{"compound": "B2 CoAl", "space_group": "Pm-3m", "system": "ε_[001] = +1%, uniaxial", "method": "DFT (LDA)", "average DOS within approximately ±0.2 eV of the Fermi level [states/eV per atom]": 0.420}
{"compound": "rhombohedral Al4C3", "system": "ε_[0001] = +1.6%, uniaxial", "method": "DFT (PBEsol)", "cell parameter a [angstrom]": 3.331, "unit-cell parameter c [angstrom]": 25.38, "calculated density [g/cm3]": 2.940, "average nearest-neighbor distance [angstrom]": 1.977, "distance from aluminum to the closest atom in its first coordination shell [angstrom]": 1.940, "maximum first-shell bond length around aluminum [angstrom]": 2.210, "observed": "unstrained Al4C3 (D7_1 type, R-3m): a = 3.33, c = 24.98 Å; unstrained Al4C3 (hexagonal, R-3m): density = 2.95 g/cm³ (298 K)"}
{"compound": "cubic BAs", "space_group": "F-43m", "system": "under biaxial strain of +1.2% in the (110) plane", "method": "MACE-MPA-0 (machine-learned potential)", "V/N [Å3/atom]": 14.1, "observed": "unstrained BAs (F-43m): volume = 13.63 Å³/atom (diffraction)"}
{"compound": "BaMg2Sb2", "space_group": "P-3m1", "system": "in the unit cell of BaMg2Bi2", "method": "DFT (PBEsol)", "average nearest-neighbor distance [angstrom]": 3.051, "⟨d_NN⟩ (Sb site, 4-fold coordination) [angstrom]": 2.936}
{"compound": "Ti2MoAl5", "space_group": "P4/mmm", "method": "DFT (PBE)", "remark": "doubtful: the average over energy may be far from the value at the Fermi level itself, and can even change the other way", "average DOS within approximately ±0.2 eV of the Fermi level [states/eV per atom]": 0.552}
{"compound": "B2PSb", "space_group": "P-4m2", "system": "pressure: 2 GPa", "method": "PBEsol0", "calculated minimum direct band gap [eV]": 1.974}
{"compound": "LiCu2Ge", "space_group": "Fm-3m", "method": "DFT (r2SCAN)", "average DOS within approximately ±0.2 eV of the Fermi level [states/eV per atom]": 0.226, "average electron speed at the Fermi level [10⁵ m/s]": 11.05}
{"compound": "CuAu-ordered GaAlN2", "space_group": "P-4m2", "system": "+1.6% biaxial strain in the (001) plane", "method": "DFT (LDA)", "V/N [Å3/atom]": 10.8}
{"compound": "Ag", "space_group": "Fm-3m", "system": "+1.5% shear strain between [110] and [001]", "method": "DFT (r2SCAN)", "remark": "doubtful", "average DOS within approximately ±0.2 eV of the Fermi level [states/eV per atom]": 0.257, "strain energy E_s [meV atom⁻¹]": 0.150}
{"compound": "rock-salt CaS", "space_group": "Fm-3m", "system": "ε = +2% along [001], all other strain components zero", "method": "r2SCAN+rVV10", "remark": "doubtful", "m_e* [m₀]": 0.42}
{"compound": "ordered GaAs0.75Sb0.25", "space_group": "P3m1", "method": "DFT (PBEsol)", "remark": "without LO-TO splitting", "highest optical phonon frequency at Γ [cm-1]": 260}
{"compound": "LuLi", "space_group": "Pm-3m", "method": "DFT (r2SCAN)", "electron-phonon resistivity at 300 K [uOhm cm]": 21.4}